Simulation summary

Task: estimate the PBE0@PBE result for a neutral selenium-on-sulfur antisite (site 2 of 2) in ZnCd5S2Se4 (#156) (36-atom simulation cell) (remark: doubtful).
Answer: calculated gap between the highest occupied and lowest unoccupied levels 2.235 eV

Task: estimate the LDA result for AlIn3AsP2Sb (#46) (remark: doubtful: the gap is so narrow that the bands may be inverted).
Answer: effective mass of electrons 0.04 m_e

Q: What does r2SCAN give for SnMgSTe(11-20) (#160) (6.1 Å thin film)?
A: The CBM depth below vacuum is 3.29 eV.

Task: estimate the SevenNet-0 (machine-learned potential) result for VTa2N3 (#189).
Answer: formation energy per atom -0.84 eV per atom

Task: estimate the LDA result for P substituting for S in 2H-SnS2 (P-3m1) (under -1.6% of biaxial strain in the (0001) plane, 5.56% P) (remark: doubtful: the moment doesn't fit the electron count, so bands are partly filled on this k-mesh).
Answer: total spin magnetic moment of the cell 0.851 μ_B and maximum site-projected spin moment 0.363 μ_B

Q: What does HSE06 give for a two-dimensional (2D) nanosheet of SnGeSe2 (remark: doubtful)?
A: The CBM depth below vacuum is 3.53 eV.

Task: estimate the MACE-MPA-0 (machine-learned potential) result for LuLa3O6 (#156).
Answer: formation energy per atom -3.59 eV per atom

Task: estimate the PBE result for a neutral native oxygen interstitial in copper(II) oxide (#131) (32-atom supercell, Cu-rich conditions).
Answer: E_f 2.95 eV

Q: What does LDA give for Zr5SiSb3 (#193)?
A: The density of states within about 0.4 eV of the Fermi energy is 0.455 states/eV per atom.

Q: What does PBE give for Si7C5Ge2 (#1)?
A: The density of states within about 0.4 eV of the Fermi energy is 0.127 states/eV per atom.

Q: What does LDA give for a neutral gallium-on-selenium antisite in a sheet of gallium(II) selenide (36-atom simulation cell)?
A: The total spin magnetic moment of the cell is 0.996 μ_B and the maximum site-projected spin moment is 0.263 μ_B.

Task: estimate the LDA result for a two-dimensional (2D) nanosheet of platinum(IV) sulfide (#164) (5 monolayers).
Answer: E_vac − E_VBM 5.43 eV

Task: estimate the r2SCAN result for cubic aluminum nitride (#216).
Answer: lattice constant a 4.367 Å, density 3.269 g/cc, mean nearest-neighbour (NN) spacing 1.891 Å and shortest interatomic distance 1.891 Å
As measured, it has a = 4.38 Å (zincblende, metastable polytype). As measured, AlN (wurtzite, P63mc) has a density of 3.26 g/cm³ (300 K).

Task: estimate the r2SCAN result for a (111) film of Ag (about 10 Å thick).
Answer: calculated bandgap 0.00 eV

Task: estimate the PBEsol result for WMnSi2(010) (#38) (4.5 Å thin film) (remark: doubtful).
Answer: work function Φ 4.44 eV

Task: estimate the vdW-DF-C09 result for Zn2NaKF6 (#225) (remark: doubtful).
Answer: reciprocal of the direction-averaged inverse hole effective mass 1.095 m_e

Task: estimate the PBE+D3(BJ) result for a two-dimensional (2D) nanosheet of Sb6SSe2Te6 (#8) (1L nanosheet) (remark: doubtful).
Answer: CBM depth below vacuum 4.02 eV

Q: What does PBEsol give for auric oxide (#43)?
A: The average volume per atom is 13.2 Å3/atom.
Experiment gives it a volume of 12.95 Å³/atom (diffraction).

Task: estimate the HSE06@PBE result for wurtzite magnesia(11-20) (#186) (8.3 Å thin film).
Answer: CBM depth below vacuum 2.27 eV
Experimentally, MgO (Fm-3m) has an electron affinity of 0.85 eV.

Task: estimate the revPBE result for aluminum.
Answer: density of states within about 0.4 eV of the Fermi energy 0.400 states/eV per atom

Q: What does PBEsol give for Co2Rh (#71)?
A: The average volume per atom is 11.7 Å3/atom.

Q: What does PET-OMAD-S (machine-learned potential) give for TlScSe2(11-20) (#166) (5.8 Å thin film)?
A: The surface energy per unit area is 0.65 J m⁻².

Q: What does PBE give for the (10-10) surface of Au5CuSn6 (P-3m1) (11.4 Å film)?
A: The density of states within about 0.2 eV of the Fermi energy is 0.512 states/eV per atom.

Task: estimate the LDA result for Sr2Br2ClI (P3m1).
Answer: reciprocal of the direction-averaged inverse hole effective mass 2.132 m_e and max. Γ phonon freq. (computed cell) 189.6 cm-1

Task: estimate the revPBE result for CoMnLi2P2 (#115) (remark: doubtful).
Answer: density of states within about 0.4 eV of the Fermi energy 0.519 states/eV per atom

Q: What does LDA give for α-magnesium metal?
A: The density of states within about 0.4 eV of the Fermi energy is 0.385 states/eV per atom.

Task: estimate the HSE06 result for a neutral vacant aluminum site (site 4 of 7) in Al7P6As (#8) (42-atom simulation cell) (remark: doubtful).
Answer: total spin magnetic moment of the cell 3 μ_B

Task: estimate the HSE06 result for a neutral vacant gallium site in GaAlCu2S4 (#164) (32-atom simulation cell) (remark: doubtful: the moment doesn't fit the electron count, so bands are partly filled on this k-mesh).
Answer: calculated largest energy gap near the Fermi level 0.995 eV, calculated gap between the highest occupied and lowest unoccupied levels 0.000 eV, total spin magnetic moment of the cell 2.001 μ_B and maximum site-projected spin moment 0.206 μ_B

Q: What does LDA give for a neutral hydrogen interstitial in beta1-trinickel silicide (32-atom supercell, Si-rich conditions) (remark: doubtful: it includes the strain energy of another functional's geometry)?
A: The E_f is -0.74 eV.

Q: What does LDA give for gallium at the zinc position (site 2 of 3) in 9R-zinc sulphide (8.33% Ga-doped)?
A: The calculated largest energy gap near the Fermi level is 1.389 eV and the calculated gap between the highest occupied and lowest unoccupied levels is 0.000 eV.
When undoped ZnS (phase not stated) is measured, the band gap is 3.7 eV (0 K).

Q: What does PBE give for Ti6CN5 (#12)?
A: The density of states within about 0.4 eV of the Fermi energy is 0.375 states/eV per atom.

Task: estimate the WC result for table salt(110) (9.9 Å thin film).
Answer: E_vac − E_VBM 6.20 eV
Measurements on NaCl (Fm-3m) find an ionisation energy of 8.54 eV (photoelectric threshold).